Computed values

InAlAsSb (R3m), on the lattice of GaAlAsSb | SevenNet-l3i5 (machine-learned potential) (remark: without LO-TO splitting) | ω_max(Γ): 328 cm^-1
InN₂Sc (P4/mmm), under uniaxial strain of -3% in the [110] direction | PW91 (remark: without LO-TO splitting) | ω_max(Γ): 498 cm^-1
InN₄ScY₂ (Cm), under biaxial strain of +2% in the (001) plane, other dimensions fixed | r²SCAN (remark: without LO-TO splitting) | ω_max(Γ): 577 cm^-1
CuNi₂W (Fm3̄m) | PET-OMat-S (machine-learned potential) (remark: without LO-TO splitting) | ω_max(Γ): 238 cm^-1
Cu₂GaInO₄ (P3̄m1), (0001) biaxial strain, ε = +2.4% | GGA-PBE (remark: without LO-TO splitting) | ω_max(Γ): 683 cm^-1
germanium telluride (GeTe), two-dimensional (2D) nanosheet, +1% equibiaxial in-plane strain | r²SCAN (remark: without LO-TO splitting) | ω_max(Γ): 198 cm^-1
CoCu₄Ni₂Pt (P4mm) | EAM (force field) (remark: doubtful: it relaxed to a cell whose proportions differ from the given one's by over 8%; without LO-TO splitting) | ω_max(Γ): 264 cm^-1
O₈SiSnZr₂ (Cmm2) | rigid-ion Morse (force field) (remark: without LO-TO splitting) | ω_max(Γ): 970 cm^-1
zinc-blende ZnS (F4̄3m), shear strain of +2.25% between the [001] and [110] directions | GGA-PBEsol (remark: without LO-TO splitting) | ω_max(Γ): 282 cm^-1 [measured: unstrained ZnS (F-43m): highest zone-centre phonon 276.9 cm⁻¹ (inelastic neutron scattering at room temperature)]
cubic perovskite lanthanum aluminate, under biaxial strain of +2.25% in the (001) plane, other dimensions fixed | DFT-LDA (remark: without LO-TO splitting) | ω_max(Γ): 692 cm^-1
Fe₇Mn (Cmmm) | PET-OMat-S (machine-learned potential) (remark: without LO-TO splitting) | ω_max(Γ): 310 cm^-1
SnBi2Sb2Te7 (P-3m1), at 0.5 GPa | PBE+D3(BJ) (remark: without LO-TO splitting) | ω_max(Γ): 166 cm^-1